Q: What does PBEsol+SOC give for rhombohedral TiMnCl6 [R-3, No. 148] (+3.38% [11-20]/[0001] shear strain)?
A: The net magnetic moment is 0.6 μB/atom.

Q: What does BLYP+SOC give for tetragonal AuRu2Co [P4/mmm, No. 123] (remark: doubtful)?
A: The net magnetic moment is 0.2 μB/atom.

Q: What does r²SCAN+rVV10 give for monoclinic Pt3MoS8 [C2/m, No. 12] (remark: not the ground state)?
A: The net magnetic moment is 0.2 μB/atom.

Task: estimate the r²SCAN+rVV10 result for V2Pt2Se5Te3 [P3m1].
Answer: net magnetic moment 0.2 μB/atom

Task: estimate the BEEF-vdW result for tetragonal Mn4Nb2GeSi [P4/mmm, No. 123].
Answer: net magnetic moment 0.2 μB/atom

Q: What does DFT-LDA give for Ba3Ni2O6 [I4/mmm]?
A: The net magnetic moment is 0.1 μB/atom.

Task: estimate the GGA-PBEsol result for cubic PbCuMn2 [F-43m, No. 216].
Answer: net magnetic moment 0.1 μB/atom

Task: estimate the AM05 result for monoclinic NiCo2Fe3 [C2/m, No. 12] (P = 9 GPa).
Answer: net magnetic moment 1.7 μB/atom

Q: What does r2SCAN meta-GGA give for monoclinic CdMnMg2SeTe3 [Pm, No. 6] (using the Mg2CdHgSeTe3 cell parameters)?
A: The net magnetic moment is 0.6 μB/atom.

Task: estimate the HSE06 hybrid DFT result for hexagonal CdZnCe [P63/mmc, No. 194].
Answer: net magnetic moment 0.5 μB/atom

Task: estimate the AM05 result for tetragonal Pt3Cr [I4/mmm, No. 139] (spin spiral with a rotation angle of 90°).
Answer: net magnetic moment 0.0 μB/atom
Experiment gives Pt3Cr (Pm-3m) a net moment of 0.63 μB/atom (from the magnetisation, on an annealed alloy).

Q: What does SOGGA give for rhombohedral CuPrO3 [R-3c, No. 167]?
A: The net magnetic moment is 0.3 μB/atom.

Q: What does vdW-DF2 give for triclinic Pd5NiCo6Fe4 [P-1, No. 2]?
A: The net magnetic moment is 1.4 μB/atom.

Task: estimate the DFT-LDA result for Fe2Si [P-3m1] (+1% biaxial strain in the (0001) plane, other dimensions held).
Answer: net magnetic moment 0.6 μB/atom

Q: What does HSE06 hybrid DFT give for rhombohedral MoVCl6 [R-3, No. 148]?
A: The net magnetic moment is 0.6 μB/atom.

Task: estimate the BEEF-vdW result for Cr3Ni2 [P4/mmm] (remark: doubtful).
Answer: net magnetic moment 1.1 μB/atom

Task: estimate the PBEsol+SOC result for trigonal MnPtPdTe6 [P312, No. 149].
Answer: net magnetic moment 0.3 μB/atom

Q: What does HSE06 hybrid DFT give for rhombohedral Mn2GaLiO6 [R3, No. 146] (ferromagnetic order)?
A: The net magnetic moment is 0.6 μB/atom.

Q: What does HSE06 hybrid DFT give for CaFeO2 [P4/mmm]?
A: The net magnetic moment is 1.0 μB/atom.

Q: What does r2SCAN meta-GGA give for orthorhombic IrCuNi [Imma, No. 74] (P = 4.5 GPa)?
A: The net magnetic moment is 0.5 μB/atom.

Q: What does r²SCAN+SOC give for tetragonal Al3Co2Mn [I4/mmm, No. 139] (remark: doubtful: the run may have ended in a false, metastable or unconverged electronic or spin state)?
A: The net magnetic moment is 0.7 μB/atom.

Task: estimate the PBEsol+SOC result for monoclinic NiFe3 [P2/m, No. 10].
Answer: net magnetic moment 2.1 μB/atom

Task: estimate the r²SCAN+rVV10 result for La2FeAlS6 [Fm-3m].
Answer: net magnetic moment 0.4 μB/atom

Q: What does B3PW91 give for orthorhombic UO2Br [Cmcm, No. 63] (uniaxially strained by +1.6% along [100])?
A: The net magnetic moment is 0.2 μB/atom.

Q: What does r2SCAN meta-GGA give for tetragonal CrUBa2O6 [P4/mmm, No. 123] (P4/mmm chemical order, 33% hetero-pairs)?
A: The net magnetic moment is 0.4 μB/atom.

Q: What does AM05 give for Ni2FeTaO6 [R3]?
A: The net magnetic moment is 0.5 μB/atom.

Q: What does GGA-PBEsol give for tetragonal Co2Y2LaB2C3 [I4/mmm, No. 139]?
A: The net magnetic moment is 0.1 μB/atom.

Task: estimate the DFT-LDA result for orthorhombic OsF2I2 [Cmmm, No. 65].
Answer: net magnetic moment 0.0 μB/atom

Q: What does r2SCAN meta-GGA give for GdY3Cu2O8 [Amm2] (+2% uniaxial strain along [010], other dimensions held)?
A: The net magnetic moment is 0.5 μB/atom.

Q: What does HSE06 hybrid DFT give for cubic Co [Pm-3n, No. 223] (remark: doubtful: the run may have ended in a false, metastable or unconverged electronic or spin state)?
A: The net magnetic moment is 2.0 μB/atom.
When Co (P63/mmc) is measured, the saturation moment per atom is 1.72 μB (single crystal, Magnetization curves down to 2.4 K).

Task: estimate the r2SCAN meta-GGA result for rhombohedral MnKBr6 [R-3, No. 148] (using the KReBr6 cell parameters).
Answer: net magnetic moment 0.5 μB/atom

Q: What does r2SCAN meta-GGA give for monoclinic Co5Ti [Cm, No. 8] (+1.5% (010) biaxial strain, out-of-plane dimension fixed) (remark: doubtful: a reported test of magnetic order or of stability may not show what is said of it)?
A: The net magnetic moment is 1.1 μB/atom.